WTiInN2 (Amm2, No. 38) | PET-MAD, harmonic, on a structure that the potential relaxed and DFT didn't | lowest optical phonon at Γ (negative if imaginary) by a learned potential -12 cm⁻¹ | highest phonon at Γ without the LO shift by a learned potential 705 cm⁻¹ | lowest phonon among the waves that double the cell (negative if imaginary) by a learned potential -95 cm⁻¹ | most imaginary phonon (negative, or 0 if there is none) by a learned potential -95 cm⁻¹ | top of the phonon spectrum by a learned potential 748 cm⁻¹
IrBi6O12 (R3, No. 146) | r2SCAN meta-GGA | volume 17 Å³ per atom
NiTi5N (Pnma, No. 62) | r2SCAN meta-GGA | formation energy -0.7 eV per atom
spinel In5CuS8, (310) face | r²SCAN+rVV10 | surface energy 0.6 J/m²
ScLaSr2O5 (P21/c, No. 14) | r2SCAN meta-GGA | formation energy -3.3 eV per atom
Mo4WMg5Sr10O30 (P-1, No. 2) | r2SCAN meta-GGA | volume 12 Å³ per atom
FeMnNi2H2Te2O12 (P21, No. 4) | r²SCAN+U | largest altermagnetic splitting 0.23 eV | mean altermagnetic splitting 0.034 eV | lead of the best altermagnetic order over the best other 1.8 meV per magnetic atom
PtGeO3 (P21/c) | r2SCAN meta-GGA | formation energy -1.2 eV per atom
IrCu4O4 (Immm, No. 71) | r2SCAN meta-GGA (remark: the magnetic order is undecided) | magnetic moment 0.1 μB per atom
Mg3NTe2 (P4/nmm) | PET-MAD, harmonic, on a structure that the potential relaxed and DFT didn't | lowest optical phonon at Γ (negative if imaginary) by a learned potential 7 cm⁻¹ | highest phonon at Γ without the LO shift by a learned potential 2325 cm⁻¹ | lowest phonon among the waves that double the cell (negative if imaginary) by a learned potential 3 cm⁻¹ | most imaginary phonon (negative, or 0 if there is none) by a learned potential 0 cm⁻¹ | top of the phonon spectrum by a learned potential 2325 cm⁻¹ | mean phonon frequency by a learned potential 216 cm⁻¹
CoBr2 (Pna21, No. 33) | r²SCAN+rVV10 | theoretical band gap 1.8 eV; vs experimental value: CoBr2 (P-3m1): band gap = 3.0 eV (film, 1 layer, scanning tunnelling spectroscopy)
Zr2Hf (P63/mmc, No. 194) | r2SCAN meta-GGA | density 8.65 g/cm³ | cohesive energy 5.91 eV/atom | states at Fermi level 0.733 per eV per atom